NaLi2Rh3S6 in R-3, +1.6% uniaxial strain along [0001]
functional: HSE06
remark: doubtful: the k-points may have missed a band edge, or a crossing of bands
computed lowest direct bandgap: 2.189 eV

Cs2InCl5 in P4/mmm, +1% uniaxial strain along [100], other dimensions held
functional: LDA
computed lowest direct bandgap: 2.989 eV

LaTlSeTe in P-6m2
functional: LDA (VWN)
computed lowest direct bandgap: 2.003 eV

GeSSe in P2
functional: r2SCAN
computed lowest direct bandgap: 0.313 eV

Mg2BiSbO6 in R-3
functional: PBEsol
computed lowest direct bandgap: 2.906 eV

scheelite-type yttrium vanadate, -3% uniaxial strain along [001]
functional: HSE06
computed lowest direct bandgap: 4.467 eV
strain energy: 6.035 meV/atom
uniaxial stress (+ tensile, − compressive): -5.417 GPa
experiment: unstrained YVO4 (I41/amd): optical gap = 4.0 eV (absorption edge, approximate)

Ga4AlInN6 in Cmmm, -1.6% uniaxial strain along [001]
functional: HISS
computed lowest direct bandgap: 3.377 eV
strain energy: 2.168 meV/atom
uniaxial stress (+ tensile, − compressive): -4.589 GPa

Ge3SeTe2 in P3m1
functional: DD-r2SCANH
computed lowest direct bandgap: 0.811 eV

alpha-niobium(IV) oxide, +0.5% biaxial strain in the (001) plane
functional: rev-vdW-DF2
computed lowest direct bandgap: 0.541 eV

C11H15CuCl2N2O2 in P1, at 4 GPa
functional: rVV10
remark: doubtful: the cell isn't fully relaxed
computed lowest direct bandgap: 0.541 eV

delafossite InAgO2
functional: LDA
computed lowest direct bandgap: 0.957 eV
experiment: smallest direct gap = 3.0 eV (3-layer polytype, powder, diffuse reflectance)

Zn4P6N12S in I-43m, -4.5% uniaxial strain along [111], other dimensions held
functional: HSE06
computed lowest direct bandgap: 6.103 eV

RbKLu2P2O in I4mm, on the lattice of RbKSc2P2O
functional: HSE06
computed lowest direct bandgap: 0.912 eV

strontium zirconium trioxide (SrZrO3) in Cmcm
functional: WC
computed lowest direct bandgap: 3.447 eV

ordered MgTiIrIn0.5Al0.5 in P-4m2, -0.5% biaxial strain in the (001) plane
functional: HSE06
computed lowest direct bandgap: 1.537 eV
optical transition energy (median): 3.505 eV
strain energy: -0.183 meV/atom
direction-averaged in-plane stress σ_ip (positive for tension): -0.756 GPa

CaB2O3F2 in P31m
functional: WC
computed lowest direct bandgap: 7.019 eV